Calculated properties

Compound & Space group & Case & measured & Method & Remark & Result \\
\hline
Mn$_{0.25}$V$_{0.75}$B$_{2}$ & P6/mmm & randomly substituted solid solution & - & r²SCAN & - & mean magnitude of m$_{s}$(Mn) inside atomic spheres 2.85 μB; mean magnitude of m$_{s}$(V) inside atomic spheres 0.15 μB \\
3R-MoTe2 & R3m & interstitial Te & - & HSE06 & - & trap level E$_{t}$ − E$_{v}$ (-/0) 0.89 eV; trap depth E$_{c}$ − E$_{t}$ (-/0) 0.36 eV \\
Mo$_{0.5}$Nb$_{1.5}$O$_{5}$ & C2/c & randomly substituted solid solution & - & r²SCAN & - & average volume per atom 12.0 Å³/atom \\
KLi$_{2}$BO$_{3}$ & Pnma & (011) face, top layer Li, then K, from the bulk band edges & - & HSE06 & - & ionization potential 5.00 eV \\
MgZrN$_{2}$ & R$\bar{3}$m & Va$_{N}$ center & - & r2SCAN with HSE06 band edges & further charges may be stable & ZPL energy for electron capture by the +3 charge state 1.16 eV; lattice reorganization energy λ (e⁻ capture, initial q = +3) 0.58 eV; mean phonon energy ħω for electron capture at q = +3 58 meV; lower bound to the Huang-Rhys S factor for electron capture at a centre in charge state +3 10.0; classical barrier for electron capture by multiphonon emission at a center of charge +3 0.15 eV; PL peak position for radiative electron capture by the +3 charge state 0.58 eV \\
CaBi$_{6}$V$_{4}$O$_{20}$ & P$\bar{1}$ & Bi$_{Ca}$ center & - & DD-RSH-CAM & further charges may be stable & trap level E$_{t}$ − E$_{v}$ (0/+) 2.50 eV; trap depth E$_{c}$ − E$_{t}$ (0/+) 2.45 eV \\
GeO & Pca2$_{1}$ & Ga$_{Ge}$ center & - & DD-RSH-CAM & further charges may be stable & trap level E$_{t}$ − E$_{v}$ (-/0) 1.34 eV; trap depth E$_{c}$ − E$_{t}$ (-/0) 1.91 eV \\
rutile TiO2 & P42/mnm & (110) surface, ending in O over Ti2O2, from the bulk band edges & ionisation energy = 8.2 eV ((110) face) & r²SCAN & - & ionization potential 7.54 eV \\
RbZn(HSeO$_{3}$)$_{2}$Cl & P2/c & O$_{i}$ center & - & r2SCAN with HSE06 band edges & - & no. of unpaired electrons for defect charge +2 2; no. of unpaired electrons for defect charge +1 1; no. of unpaired electrons for defect charge 0 0.00; no. of unpaired electrons for defect charge -1 1; no. of unpaired electrons for defect charge -2 0.00 \\
ScZrMo$_{4}$ & F$\bar{4}$3m & dilute Mn dopant & - & r²SCAN & it replaces Mo & solution energy E$_{sol}$ at solute saturation 0.35 eV; solute relaxation volume -3.2 Å³ per solute atom; solute magnetic moment 2.9 μB \\
ordered InAs$_{0.25}$P$_{0.75}$ & Amm2 & Va$_{In}^{0}$ center, Wyckoff position 4e at (0.5, 0.25, 0.24), In-rich limit & - & r2SCAN+rVV10 & ends as As on In's site beside a vacancy of As & formation enthalpy 3.59 eV \\
Fe2TeO6 & P42/mnm & (001) surface, ending in FeO2 over TeO2, from the bulk band edges & - & r2SCAN+U & - & ionization potential 6.36 eV \\